Simulation summary

Zr2CrB2 (P4/mbm), (001) in-plane biaxial strain of +2% by GGA-PBE (remark: not the ground state) => net moment 0.20 μB/atom
TeSe5 (C2), under biaxial strain of +2.4% in the (001) plane, other dimensions fixed by PBE+D3(BJ) => hole mass (harmonic mean over directions) 0.222 m_e, energy relative to the unstrained cell 2.938 meV/atom, mean in-plane stress, positive in tension 0.994 GPa
MgInAlO4 (R3m), at 6 GPa by GGA-PBEsol => change in volume -3.284 %
PbSi4C7 (P-6), under an applied pressure of 1 GPa by GFN1-xTB (tight binding) => theoretical smallest direct gap 0.548 eV
rutile chromium(IV) oxide (P42/mnm) by GGA-PBE => density of states within about 0.2 eV of the Fermi level 0.241 states/eV per atom, spin polarisation near the Fermi level 100 %
CsLiS2 (P3m1) by DFT-LDA => hole mass (harmonic mean over directions) 1.994 m_e
ZrHfO4 (P-4m2) by MS2 => theoretical band gap 4.59 eV
CuSn4 (Ccce), under biaxial strain of +3% in the (010) plane, other dimensions fixed by GGA-PBEsol (remark: doubtful) => density of states within about 0.2 eV of the Fermi level 0.522 states/eV per atom
Sn2Ge2SeTe3 (Cm), +1.6% uniaxial strain along [001] by GGA-PBE (remark: doubtful) => hole mass (harmonic mean over directions) 0.100 m_e
NbSSe, two-dimensional crystal, under an in-plane biaxial strain of +1% by r²SCAN => lowest optical phonon at the zone centre (negative if imaginary) 154.7 cm⁻¹
aluminium trichloride, two-dimensional crystal, under an in-plane biaxial strain of +2% by r²SCAN => ionization energy 8.38 eV
AlB3N4 (P-6m2) by r²SCAN (remark: doubtful) => hole mass (harmonic mean over directions) 1.242 m_e
zinc-blende calcium monotelluride by mBJ (remark: doubtful) => theoretical smallest direct gap 0.837 eV
Sm3Co2In9 (C2/m) by GGA-PBE => lattice constant a 16.95 Å, lattice constant b 4.639 Å, lattice constant c 10.71 Å, β of the conventional cell 129.1 °
Pb2SbNbO6 (Pmm2) by SevenNet-l3i5 (machine-learned potential) => energy of formation -1.61 eV/atom
TiIn (P4/mmm) by PET-OMat-S (machine-learned potential) => lowest optical phonon at the zone centre (negative if imaginary) 160.7 cm⁻¹
K2NaGaP2 (Ibam), -1.5% uniaxial strain along [010] by GGA-PBE => lattice constant a 6.688 Å, lattice constant b 14.41 Å, lattice constant c 6.457 Å, density 2.485 g/cm³, mean distance to the nearest neighbour 2.804 Å, shortest distance from P to its first shell of neighbours 2.478 Å; vs experiment: K2NaGaP2 (Ibam): a = 6.613, b = 14.49, c = 6.401 Å (diffraction, on the paper's own axes); unstrained K2NaGaP2 (orthorhombic, Ibam): density 2.521 g/cm³ (X-ray density)
AgPd6AuSn4 (C2/m) by GGA-PBEsol => shortest distance from Ag to its first shell of neighbours 2.821 Å, longest distance from Ag to its first shell of neighbours 3.082 Å
PbSn (I-4m2) by PET-MAD-S 1.6 (machine-learned potential) => volume 30.3 Å³/atom
Ga3P2As (P3m1), -0.8% biaxial strain in the (0001) plane by GW (G0W0 from PBE) => theoretical band gap 1.76 eV
SrSbP (P4/nmm) by SevenNet-l3i5 (machine-learned potential) => bulk modulus 48 GPa
IrRu3 (Pm-3m) by r²SCAN => volume 13.7 Å³/atom
Hg6S3Te2Se (P31m) by GGA-PBE (remark: doubtful) => mean distance to the nearest neighbour 2.654 Å
IrNiAs (P4/nmm) by GGA-PBEsol => energy of formation -0.12 eV/atom